Simulation summary

vanadium carbide (V5C4) (I4/m) by r²SCAN → magnetic moment 0.00 μB per atom
calcium aluminum fluoride (CaAlF5) (Pnma), gap: HSE06, wavelength: 589, thickness: 500 by r2SCAN with independent particles and HSE06's gap → electronic permittivity by independent particles 1.91
intermetallic Ca2AuBi (Fm-3m) by r²SCAN → volume 27.2 Å³ per atom
potassium molybdenum chloride (KMoCl4) (R3) by r²SCAN → formation energy -1.57 eV per atom
zinc cobalt sulfide (ZnCo2S4) (Fd-3m) by r²SCAN → shear modulus 63 GPa, Young's modulus 160 GPa
intermetallic Cs2LiLaBi2 (P42/nmc) by r²SCAN → formation energy -0.81 eV per atom
tantalum iron phosphide (TaFeP) (Pnma) by GGA-PBE → bulk modulus 266 GPa
LiBiPoI2 (R3m) by optB86b-vdW → calculated band gap of a free layer 1.11 eV
Cr2BrCl5 (Cm), double counting: following, kelvin: 600 by PBEsol+DMFT at 600 K → magnetic ions' share of the states at the poorer edge of the gap by DMFT, taken as 0 if there is no gap or a wide band sets it 68 %, mean lasting moment of the Cr atoms by DMFT 3.1 μB
Th2GeTe2 (R-3m) by r2SCAN+rVV10 → density 7.59 g/cm³, cohesive energy 5.49 eV/atom
intermetallic La4Y2OsPb2 (Immm) by r²SCAN → density 7.82 g/cm³, energy above competing phases 93 meV/atom, cohesive energy 4.64 eV/atom, states at Fermi level 0.77 per eV per atom
lithium silver fluoride (Li2AgF5) (C2/c) by r2SCAN+rVV10 → volume 11.4 Å³ per atom
lead tin telluride (Pb4SnTe5) (I4/mmm) by r2SCAN+rVV10 → formation energy -0.45 eV per atom
rubidium titanium chloride (RbTiCl3) (P-6m2) by r2SCAN+rVV10 → density 3.21 g/cm³, energy above competing phases 37 meV/atom, cohesive energy 3.99 eV/atom
Ac2ZrO4I2 (I4/mmm) by r2SCAN+rVV10 → volume 21.8 Å³ per atom
rubidium palladium iodide (Rb2PdI6) (Fm-3m) by r²SCAN → volume 40.4 Å³ per atom; vs experiment: volume 38.87 Å³/atom (diffraction)
Cs2Al5F17 (Cmmm) by r2SCAN+rVV10 → formation energy -3.78 eV per atom
intermetallic TiNi2Be3 (P6/mmm), without spin polarization by r²SCAN → calculated band gap 0.00 eV
YSiTe3 (R-3) by r2SCAN with spin-orbit coupling → valley splitting of the valence edge in r2SCAN 0.000 meV
AlSbCl8 (Cmcm) by r2SCAN+D4 → formation energy -1.24 eV per atom
TaI3Br2 (P63/mmc) by optB86b-vdW → volume 43.0 Å³ per atom
intermetallic Sc2CoNi (Fm-3m) by GGA-PBE → density 5.55 g/cm³, energy above competing phases 8 meV/atom, cohesive energy 4.93 eV/atom, states at Fermi level 0.72 per eV per atom
strontium iron nitride (Sr2FeN2) (I4/mmm) by r²SCAN → density 4.58 g/cm³, cohesive energy 4.18 eV/atom
BiPO4 (I-42m) by r²SCAN → density 6.56 g/cm³, energy above competing phases 35 meV/atom, cohesive energy 4.89 eV/atom; vs experiment: BiPO4 (P21/m): density 6.323 g/cm³